{"compound": "Lu1 Te1", "space_group": "P4/nmm, #129", "method": "CHGNet 0.3.0 (machine-learned potential)", "remark": "doubtful: it relaxed to a cell whose proportions differ from the given one's by over 8%", "cell volume per atom [Å³/atom]": 27.6, "experimental value": "Lu1 Te1 (Fm-3m): volume = 26.48 Å³/atom (diffraction)"}
{"compound": "TaMn4Pt", "space_group": "F-43m", "method": "MS0", "cell volume per atom [Å³/atom]": 12.1}
{"compound": "Au2 In1 Pd1", "space_group": "F4̄3m, #216", "method": "LAK", "cell volume per atom [Å³/atom]": 19.0}
{"compound": "Ti3Nb3C4N2", "space_group": "P4mm", "method": "r²SCAN", "cell volume per atom [Å³/atom]": 10.5}
{"compound": "ordered In₀.₇₅Ga₀.₂₅P₀.₅Sb₀.₅", "space_group": "Cm, #8", "system": "at 3 GPa", "method": "r²SCAN", "cell volume per atom [Å³/atom]": 27.3}
{"compound": "As1 Ba1 F1 Mg1", "space_group": "P4/nmm, #129", "method": "LDA", "cell volume per atom [Å³/atom]": 21.8}
{"compound": "HfTiCu", "space_group": "I4mm", "method": "HSE06", "cell volume per atom [Å³/atom]": 17.1}
{"compound": "Cu2CaSnSSe3", "space_group": "Cm", "method": "r²SCAN", "cell volume per atom [Å³/atom]": 24.8}